First-principles data

Compound	Space group	Case	Method	Remark	Result	measured
1T-VTe2	-	-	PBEsol	-	DOS within ~0.2 eV of E_F 0.733 states/eV per atom; spin polarization P close to the Fermi level -0.51 %; largest atomic spin magnetic moment 0.572 μB	-
AlGaSc2Se6	#146	-	LDA	-	conduction-band effective mass 0.53 m_0	-
diamond-cubic Ge	-	-	GFN1-xTB (tight binding)	-	average volume per atom 24.4 A^3/atom	volume = 22.63 Å³/atom (298 K, diffraction)
Ni5Co6Cu	#156	-	PET-OMat-S (machine-learned potential)	-	average volume per atom 10.9 A^3/atom	-
Sn2S3Se	P3m1	+3% biaxial strain in the (11-20) plane, other dimensions held	PBE0@PBE	-	theoretical band-gap energy 1.95 eV	-
NbV2RuO8	#8	+2.25% axial strain along [001] at fixed cross-section	PBE	-	theoretical band-gap energy 0.00 eV	-
InAgPCl	#187	-	WC	-	DOS within ~0.2 eV of E_F 0.548 states/eV per atom; mean Fermi velocity ⟨v_F⟩ 5.090 10⁵ m/s	-
Au4Fe6K	#70	-	PBE	-	largest atomic spin magnetic moment 2.840 μB	-
ZnGeN2	#166	-	PBE+D3(BJ)	-	θ_D from elastic constants 597.3 K	-
Ga7P4As2Sb	R3m	-	PBEsol	doubtful: it includes the strain energy of another functional's geometry	formation enthalpy -0.30 eV per atom	-
HgCdS2	#160	-	PBEsol	-	mass density 6.237 g/cm³; mean distance to the closest neighbouring atom 2.529 Å; lattice parameter a 4.144 Å; lattice parameter c 20.25 Å; average nearest-neighbor distance at the 4-coordinate S site 2.536 Å	-
NbSi4C5	#44	-	PBE	doubtful: it includes the strain energy of another functional's geometry	formation enthalpy -0.04 eV per atom	-
Co4HfZrSi4	C2/m	-	PBEsol	doubtful: it includes the strain energy of another functional's geometry	formation enthalpy -0.84 eV per atom	-
SiC	#166	-	PBE	doubtful	directionally averaged hole effective mass (harmonic mean) 0.509 m_0	SiC (4H, P63mc): hole mass = 1 m_e (density-of-states)
SnTe2	-	sheet	r2SCAN	-	lowest zone-centre optic mode frequency (negative when imaginary) 68.83 1/cm	-
Sn3Se2Te	#164	+0.75% (0001) biaxial strain	SevenNet-0 (machine-learned potential)	without LO-TO splitting	ω_max(Γ) 160 1/cm	-